Simulation summary

demicheleite-(I) (bismuth thioiodide) by B3LYP (remark: it relaxed far from the starting structure) → unit cell dimension a 9.537 Å, b-axis lattice constant 4.299 Å, lattice parameter c 12.412 Å; vs observed: a = 8.46, b = 4.14, c = 10.15 Å (diffraction, on the paper's own axes)
filled skutterudite LaOs4Sb12 by BLYP → unit cell dimension a 9.626 Å; vs observed: a = 9.303 Å (X-ray diffraction)
Na2Ti2As2O (I4/mmm) by revPBE → unit cell dimension a 4.105 Å, lattice parameter c 15.592 Å; vs observed: a = 4.07, c = 15.288 Å
alpha-silver orthovanadate by r²SCANh → unit cell dimension a 10.199 Å, b-axis lattice constant 4.974 Å, lattice parameter c 10.205 Å, unit cell parameter beta 115.96 °; vs observed: a = 10.188, b = 4.975, c = 10.201 Å (single crystal, 153 K, single-crystal X-ray diffraction, on the paper's own axes)